formula & space group & case & functional & result & experiment \\
\hline
zincblende CdS & F-43m & - & LAK & Poisson's ratio (Hill) 0.387; speed of sound (longitudinal, polycrystalline) 4.128 km s⁻¹; speed of sound (shear waves, polycrystal) 1.771 km s⁻¹; Debye temperature from elastic constants 199.7 K & CdS (P63mc): longitudinal speed of sound = 4.47 km/s, Debye temperature = 215 K (from elastic constants, low-temperature limit, T = 0); CdS (hexagonal, P63mc): Poisson's ratio = 0.38 (293 K, polycrystal average from single-crystal data); CdS (wurtzite, P63mc): transverse speed of sound = 1.84 km/s \\
Heusler Ru2HfSn & Fm-3m & - & PBEsol & Poisson's ratio (Hill) 0.275; speed of sound (longitudinal, polycrystalline) 5.429 km s⁻¹; speed of sound (shear waves, polycrystal) 3.026 km s⁻¹; Debye temperature from elastic constants 397.1 K & - \\
Ag & Fm-3m & - & PBE & Poisson's ratio (Hill) 0.361; speed of sound (longitudinal, polycrystalline) 3.572 km s⁻¹; speed of sound (shear waves, polycrystal) 1.664 km s⁻¹; Debye temperature from elastic constants 213.6 K & Poisson's ratio = 0.38 (bulk), longitudinal speed of sound = 3650 m/s (298 K), transverse speed of sound = 1.61 km/s (isotropic), Debye temperature = 225 K (fcc, bulk value) \\
cubic perovskite SrZrO$_3$ & - & - & PBEsol & Poisson's ratio (Hill) 0.259; speed of sound (longitudinal, polycrystalline) 7.371 km s⁻¹; speed of sound (shear waves, polycrystal) 4.204 km s⁻¹; Debye temperature from elastic constants 576.2 K & SrZrO3 (Pnma): Poisson's ratio = 0.25 \\
alpha-Sn & Fd-3m & - & LDA & Poisson's ratio (Hill) 0.279; hardness (Vickers, empirical estimate) 3.578 GPa; speed of sound (longitudinal, polycrystalline) 3.632 km s⁻¹; speed of sound (shear waves, polycrystal) 2.010 km s⁻¹; Debye temperature from elastic constants 206.6 K & Debye temperature = 210 K (gray, calorimetric, low-temperature limit); Sn (I41/amd): Poisson's ratio = 0.36, Vickers hardness = 7.2 kgf/mm², or 0.0706 GPa (polycrystal, 99.8% Sn, cast), longitudinal speed of sound = 3.3 km/s (isotropic), transverse speed of sound = 1.67 km/s (298 K) \\
C15 CaPt2 & Fd-3m & - & r²SCAN & Poisson's ratio (Hill) 0.313; speed of sound (longitudinal, polycrystalline) 4.279 km s⁻¹; speed of sound (shear waves, polycrystal) 2.233 km s⁻¹; Debye temperature from elastic constants 280.0 K & - \\
zinc cadmium selenide (ZnCd$_3$Se$_4$) & P-43m & - & WC & Poisson's ratio (Hill) 0.363; speed of sound (longitudinal, polycrystalline) 3.845 km s⁻¹; speed of sound (shear waves, polycrystal) 1.784 km s⁻¹; Debye temperature from elastic constants 199.6 K & - \\
Li$_3$SbS$_4$ & P-43m & - & PBE & Poisson's ratio (Hill) 0.242; speed of sound (longitudinal, polycrystalline) 3.016 km s⁻¹; speed of sound (shear waves, polycrystal) 1.760 km s⁻¹; Debye temperature from elastic constants 188.4 K & - \\
alpha-CsPbI$_3$ & Pm-3m & - & PBEsol & Poisson's ratio (Hill) 0.313; speed of sound (longitudinal, polycrystalline) 2.368 km s⁻¹; speed of sound (shear waves, polycrystal) 1.236 km s⁻¹; Debye temperature from elastic constants 112.5 K & - \\
palladium selenide (PdSe$_2$) & Pa-3 & - & r²SCAN & Poisson's ratio (Hill) 0.421 & - \\
Ge-I & - & - & PBEsol & Poisson's ratio (Hill) 0.212; hardness (Vickers, empirical estimate) 7.259 GPa; speed of sound (longitudinal, polycrystalline) 4.990 km s⁻¹; speed of sound (shear waves, polycrystal) 3.016 km s⁻¹; Debye temperature from elastic constants 349.9 K & Poisson's ratio = 0.26 (diamond, 300 K), Knoop hardness = 7.65 GPa, longitudinal speed of sound = 5400 m/s, transverse speed of sound = 3.1 km/s (293 K), Debye temperature = 360 K (approximate value) \\
galena (PbS) & - & initial space group Pmmn & PBEsol & Poisson's ratio (Hill) 0.267; speed of sound (longitudinal, polycrystalline) 3.677 km s⁻¹; speed of sound (shear waves, polycrystal) 2.072 km s⁻¹; Debye temperature from elastic constants 232.5 K & Poisson's ratio = 0.267 (treated as isotropic solid), longitudinal speed of sound = 3450 m/s, or 3.45 km/s (300 K, ultrasonic pulse-echo), transverse speed of sound = 1910 m/s (NaCl type), Debye temperature = 227 K (200 K, calorimetric) \\
HfZr3C4 & Pm-3m & - & PBEsol & Poisson's ratio (Hill) 0.207; speed of sound (longitudinal, polycrystalline) 7.601 km s⁻¹; speed of sound (shear waves, polycrystal) 4.621 km s⁻¹; Debye temperature from elastic constants 653.1 K & - \\
rocksalt AlN & - & - & PBEsol+D3 & Poisson's ratio (Hill) 0.147; speed of sound (longitudinal, polycrystalline) 11.96 km s⁻¹; speed of sound (shear waves, polycrystal) 7.695 km s⁻¹; Debye temperature from elastic constants 1245 K & AlN (P63mc): Poisson's ratio = 0.234 (polycrystal, ultrasonic), longitudinal speed of sound = 10.45 km/s (ceramic, sintered, 4-6 um grains, 1-2% voids), transverse speed of sound = 6280 m/s (ceramic); AlN (hexagonal, P63mc): Debye temperature = 950 K (from elastic constants, from polycrystalline elastic constants) \\
cubic BaTiO3 & Pm-3m & - & LDA & Poisson's ratio (Hill) 0.235; speed of sound (longitudinal, polycrystalline) 7.576 km s⁻¹; speed of sound (shear waves, polycrystal) 4.458 km s⁻¹; Debye temperature from elastic constants 636.5 K & BaTiO3 (P4mm): longitudinal speed of sound = 5.3 km/s (piezoelectric transducer material), transverse speed of sound = 3160 m/s, or 3.16 km/s (298 K, poled ceramic, constant D (piezoelectrically stiffened)); BaTiO3 (tetragonal, P4mm): Poisson's ratio = 0.332 (polycrystal, 293 K) \\
rocksalt InN & - & fixed ScN cell & LDA & Poisson's ratio (Hill) 0.299; speed of sound (longitudinal, polycrystalline) 7.484 km s⁻¹; speed of sound (shear waves, polycrystal) 4.007 km s⁻¹; Debye temperature from elastic constants 601.4 K & unstrained InN (P63mc): Debye temperature = 660 K (298 K) \\